Simulation summary

In experiments on GaTe (P63/mmc), the smallest direct gap is 1.45 eV (film, optical transmission). With PBE+D3, we obtain for an isolated sheet of hexagonal GaTe (1 layer thick) a calculated band gap of 1.5 eV.

With TPSS, we obtain for a neutral missing Pb atom (v_{Pb}) in ordered Sr0.25Ca0.75Pb3 (Im-3m) (32-atom host supercell) (remark: doubtful) a density of states within about 0.4 eV of the Fermi level of 0.548 states/eV per atom.

Calculations on the As1 Ga3 P1 Sb1(010) surface (Imm2) (4.1 Å slab) with GGA-PBEsol yield a mean distance to the nearest neighbour of 2.391 Å, a distance between the film's outermost nuclei of 4.319 Å and a shortest distance between two atoms of 2.276 Å.

With PBE+rVV10L, we obtain for an isolated sheet of 3R-ZrCl2 (5 ML) (remark: doubtful) an ionization energy of 3.9 eV.

With GGA-PBEsol, we obtain for Al2 In1 P3 (P3m1) a lattice constant a of 3.964 Å and a lattice constant c of 9.711 Å.

Calculations on a neutral P-on-As antisite (next to 1 Al and 3 Ga) in Ga3AlPAs3 (R3m) (32-atom cell, from the pure elements) with GGA-PBEsol yield a formation energy of -0.2 eV.

With HSE06@PBE, we obtain for F2 Ge1 (P41212) a calculated band gap of 5.0 eV.

Calculations on Co substituting for Ru in Ru (Fm-3m) (1 in 27) with GGA-PBEsol yield a lattice constant a of 3.758 Å, a mean distance from the doped site to its 12 nearest neighbours of 2.646 Å and a change in volume per atom of -0.822 %.

Calculations on Cd4Te3Se (P-43m) with GGA-PBE yield a formation energy of -0.5 eV per atom.

Calculations on As1 Ga3 P2 (Cc) with GGA-PBEsol yield a volume of 21 Å³ per atom.

With r2SCAN+D3(BJ), we obtain for an As dopant on a Se site (As_{Se}) in ordered Zr0.5Ti0.5S1.5Se0.5 (P3m1) (site fraction 1/4) a substitution energy of 2.2 eV.

With r²SCAN, we obtain for N substituting for O (next to 2 Al and 2 Y) in YAlO3 (R32) (4.17% N) a lattice constant a of 5.355 Å, a lattice constant c of 13.82 Å, a mean distance from the doped site to its 4 nearest neighbours of 2.097 Å and a change in volume per atom of 0.586 %.

With GGA-PBEsol, we obtain for the (010) surface of Nb2GeS (Imm2) (5.2 Å film) a calculated band gap of 0.0 eV.

With GGA-PBE, we obtain for an isolated sheet of Hf1 O3 Sn1 (R-3) (1 layer thick) (remark: doubtful: it includes the strain energy of another functional's geometry) a formation energy of -2.6 eV per atom.

With GGA-PBE, we obtain for the ordered LiCl0.5I0.5(11-20) surface (R-3m) (6.0 Å slab) an ionization energy of 5.8 eV.

Calculations on the Ba1 Cd1 F1 Sb1(100) surface (P4/nmm) (9.3 Å slab) with GGA-PBEsol yield a calculated smallest direct gap of 0.811 eV.

With LDA, we obtain for neutral antisite Sn on the Hf sublattice (Sn_{Hf}) in Hf1 O4 Sn1 (Cmmm) (24-site supercell, all Δμ = 0 relative to the elemental phases) a formation energy of 6.3 eV.

Calculations on TaNbC2 (R-3m) with r²SCAN yield a lattice constant a of 3.161 Å and a lattice constant c of 15.51 Å.

Calculations on ordered Sc0.6In0.4N (R-3m) with HSEsol yield a calculated band gap of 2.3 eV.

Calculations on the Hf1 Mo1 Si1(001) surface (Pnma) (8.1 Å slab) with PET-MAD-S 1.6 (machine-learned potential) yield a surface energy of 2.7 J/m².

Calculations on rhombohedral V2O3 with rev-vdW-DF2+U (remark: doubtful) yield a density of states within about 0.2 eV of the Fermi level of 0.082 states/eV per atom and a spin polarisation near the Fermi level of 100 %.

Calculations on a neutral missing Ge atom (v_{Ge}) in Co2 Ge1 Mn1 (Fm-3m) (32-atom host supercell) with GGA-PBEsol yield a density of states within about 0.4 eV of the Fermi level of 0.554 states/eV per atom, a spin polarisation near the Fermi level of 59.50 %, a net spin moment of the cell of 36.34 μB and a largest spin moment on one atom of 2.840 μB.

Calculations on HfZrGe2O8 (Pm) with GGA-PBEsol (remark: doubtful) yield a hole mass (harmonic mean over directions) of 3.008 m_e.

Calculations on the (100) surface of Ba2CdAs2 (Cmc21) (4.6 Å film) with PET-OMat-S+D3(BJ) (machine-learned potential) yield a surface energy of 0.7 J/m².

With LDA, we obtain for the (11-20) surface of GaAlNAs (R3m) (3.5 Å film) (remark: doubtful: it includes the strain energy of another functional's geometry) a surface energy of 0.4 J/m².

With HSE06@PBE, we obtain for Hf1 Se4 Sn1 (P-3m1) a calculated widest gap near the Fermi level of 0.958 eV and a calculated gap between filled and empty levels of 0.958 eV.

Calculations on the Ag1 Cd1(11-20) surface (P-6m2) (6.0 Å slab) with GGA-PBE (remark: doubtful: it includes the strain energy of another functional's geometry) yield a surface energy of 0.6 J/m².

With MACE-MPA-0 (machine-learned potential), we obtain for Al2 Ga1 N6 Sc2 Y1 (C2) a formation energy of -1.2 eV per atom.

Calculations on the Mo1 Nb1 W1(100) surface (Fmm2) (6.3 Å slab) with GGA-PBE (remark: doubtful: it includes the strain energy of another functional's geometry) yield a surface energy of 3.6 J/m².

As measured, undoped B1 N1 (P-6m2) has an optical gap of 6.04 eV (deep-UV cryogenic micro-photoluminescence of the exciton). With HSE06@PBE, we obtain for a neutral missing N atom (v_{N}) (site 2 of 2) in B1 N1 (P-6m2) (36-atom host supercell) a calculated widest gap near the Fermi level of 3.453 eV, a calculated gap between filled and empty levels of 0.791 eV, a net spin moment of the cell of 0.988 μB and a largest spin moment on one atom of 0.042 μB.

Calculations on a Pb dopant on a Sc site (Pb_{Sc}) (site 1 of 2) in Ga1 O6 Sc3 (R-3) (site fraction 1/12) with r²SCAN yield a calculated widest gap near the Fermi level of 2.195 eV and a calculated gap between filled and empty levels of 0.408 eV.

Calculations on Bi1 Sb1 Se1 Te2 (R3m) with PET-OMat-S+D3(BJ) (machine-learned potential) yield a bulk modulus of 44 GPa.